First-principles data

According to CHGNet 0.3.0 (machine-learned potential), MgZnV2O6 [Amm2] has a volume of 14.6 Å³/atom.

At the DFT-r2SCAN level, Ag3CdHg2P3S12 [C2] shows a volume of 24.5 Å³/atom.

At the HSE06+D3 level, C2N2H5Cl [Cmc21] shows a volume of 11.2 Å³/atom.

According to MACE-MPA-0 (machine-learned potential), Cu3NiTe3Se [R3m] has a volume of 24.4 Å³/atom.

At the DFT-r2SCAN level, Zr4CoRu3Si4 [P-1] shows a volume of 15.8 Å³/atom.

According to PET-OMAD-S (machine-learned potential), Sn3Si2C [Cm] has a volume of 21.1 Å³/atom.

According to r2SCAN+SOC, BaAg2Ge2 [I4/mmm] has a volume of 23.0 Å³/atom. When BaAg2Ge2 (I4/mmm) is measured, the volume is 22.42 Å³/atom (diffraction).

At the SevenNet-0 (machine-learned potential) level, Ba3In2O4S2 [I4/mmm] shows a volume of 20.7 Å³/atom.

At the PET-OMat-S (machine-learned potential) level, MgSc2Au2 [P4/mbm] shows a volume of 20.8 Å³/atom.

At the MACE-MPA-0 (machine-learned potential) level, CsNa2TaSe4 [I-42m] shows a volume of 34.5 Å³/atom.

At the DFT-r2SCAN level, Ba4PtAg2 [C2/m] shows a volume of 40.0 Å³/atom.

At the DFT-r2SCAN level, KLi2Sb [Pmmn] shows a volume of 27.6 Å³/atom.

According to SevenNet-l3i5 (machine-learned potential), Mg4ZnSSe4 [P1] has a volume of 25.5 Å³/atom.

At the DFT-PBEsol level, Hf4RuZn3 [P4/mmm] shows a volume of 17.1 Å³/atom.

At the DFT-r2SCAN level, MoPt2 [Immm] shows a volume of 15.1 Å³/atom. Experiment gives it a volume of 15.06 Å³/atom (diffraction).

According to DFT-HSE06, LaY2Ag6Al6 [Fmmm] has a volume of 20.7 Å³/atom.

At the DFT-r2SCAN level, LaRhGa [P4/nmm] shows a volume of 22.5 Å³/atom.

At the MACE-MPA-0 (machine-learned potential) level, Cu3Co [R-3m] shows a volume of 11.7 Å³/atom.

At the DFT-HSE06 level, ZrAlNb2C3 [Cm] shows a volume of 12.7 Å³/atom.

At the DFT-PBEsol level, Ta6V2Pd [Immm] shows a volume of 16.3 Å³/atom.

At the DFT-r2SCAN level, ScFeC2 [P4/nmm] shows a volume of 10.3 Å³/atom.

At the PET-OMAD-S (machine-learned potential) level, Sr2Sc2CuAgTe6 [Amm2] shows a volume of 27.3 Å³/atom.

At the optB86b-vdW level, Sb4TeSe3Br4 [P3m1] shows a volume of 30.6 Å³/atom.

According to SevenNet-l3i5 (machine-learned potential), Sc4Ga2O [I4/mmm] has a volume of 18.8 Å³/atom.